Calculated properties

Task: estimate the r2SCAN+rVV10 result for Bi11In20NbSe48 (P1, #1).
Answer: largest atomic moment 1.31 μB, magnetisation 0.00 T and lead of parallel spins over the best other order -2 meV per magnetic atom

Q: What does r2SCAN give for Sm2Cr2C3 (C2/m) (remark: 4f moments left out)?
A: The largest atomic moment is 0.79 μB, the magnetisation is 0.00 T, the size of the spin polarisation at Fermi level is 0.00 % and the lead of parallel spins over the best other order is -12 meV per magnetic atom.

Q: What does r2SCAN give for Gd2Sn (P63/mmc)?
A: The largest atomic moment is 7.74 μB, the magnetisation is 2.19 T, the size of the spin polarisation at Fermi level is 74 % and the lead of parallel spins over the best other order is 95 meV per magnetic atom.

Task: estimate the r2SCAN result for Mg3NiO4 (Pm-3m).
Answer: largest atomic moment 1.55 μB, magnetisation 0.00 T and lead of parallel spins over the best other order -212 meV per magnetic atom

Q: What does r2SCAN give for FePd6Bi (Fm-3m)?
A: The largest atomic moment is 3.61 μB, the magnetisation is 0.00 T, the size of the spin polarisation at Fermi level is 0.00 % and the lead of parallel spins over the best other order is -72 meV per magnetic atom.

Task: estimate the r2SCAN result for La4Ir6O19 (I23).
Answer: largest atomic moment 0.63 μB, magnetisation 0.06 T and lead of parallel spins over the best other order -8 meV per magnetic atom

Task: estimate the r2SCAN result for Hf2Co3Ni4 (C2/m, #12).
Answer: largest atomic moment 1.63 μB, magnetisation 0.00 T, size of the spin polarisation at Fermi level 0.00 % and lead of parallel spins over the best other order -9 meV per magnetic atom

Q: What does r2SCAN+U give for CrVO4-type FeVO4?
A: The largest atomic moment is 3.99 μB, the magnetisation is 0.00 T and the lead of parallel spins over the best other order is -23 meV per magnetic atom.
In experiments on FeVO4 (P-1), the ordered moment is 4.51 μB (for Fe, the largest of three sites, along the ellipse's major axis, at 2 K, by neutron diffraction).